We ran DFT (LDA) on monoclinic tungsten molybdenum rhenium sulfide WMo2ReS8 [Pm] (remark: doubtful: it includes the strain energy of another functional's geometry) and found that its enthalpy of formation is -0.91 eV atom⁻¹.

We ran r²SCAN+D4 on monoclinic cadmium zinc mercury sulfide Cd9ZnHg2S12 [Cm] (remark: doubtful: it includes the strain energy of another functional's geometry) and found that its enthalpy of formation is -0.74 eV atom⁻¹.

We ran MS2 on orthorhombic SnGeSe2 [Pmc21] (remark: doubtful: it includes the strain energy of another functional's geometry) and found that its enthalpy of formation is -0.29 eV atom⁻¹.

When monoclinic Zr2Hf4C5N [C2] is calculated with DFT-PBE, the enthalpy of formation is -1.12 eV atom⁻¹.

We ran MACE-MPA-0 (machine-learned potential) on AlIn2B3N6 [Cm] and found that its enthalpy of formation is -0.48 eV atom⁻¹.

When monoclinic tantalum niobium phosphide TaNbP2 [Cm] is calculated with LAK (remark: doubtful: it includes the strain energy of another functional's geometry), the enthalpy of formation is -0.99 eV atom⁻¹.

When CdAl2O4 (Fd-3m) is measured, the formation enthalpy is -1917 kJ/mol (298 K, Kubaschewski's thermochemical tables). We ran DFT-PBE on spinel CdAl2O4 [Fd-3m] and found that its enthalpy of formation is -2.44 eV atom⁻¹.

When ZrNi (Cmcm) is measured, the formation enthalpy is -101 kJ/mol (298 K, direct synthesis calorimetry). We ran DFT (LDA) on B33 ZrNi [Cmcm] (remark: doubtful: it includes the strain energy of another functional's geometry) and found that its enthalpy of formation is -0.47 eV atom⁻¹.

In experiments on PtTe2 (P-3m1), the formation enthalpy is -14 kcal/mol (298 K). When moncheite (platinum ditelluride) is calculated with DFT-PBE, the enthalpy of formation is -0.39 eV atom⁻¹.

When trigonal TaMoCN [P3m1] is calculated with r²SCAN+SOC (remark: doubtful: it includes the strain energy of another functional's geometry), the enthalpy of formation is -0.50 eV atom⁻¹.

We ran DFT-r2SCAN on orthorhombic Au2SiP2 [Cmcm] (remark: doubtful: it includes the strain energy of another functional's geometry) and found that its enthalpy of formation is 0.16 eV atom⁻¹.

When monoclinic hafnium zirconium sulfide HfZr2S6 [C2/m] is calculated with PET-OMat-S+D3(BJ) (machine-learned potential), the enthalpy of formation is -1.68 eV atom⁻¹.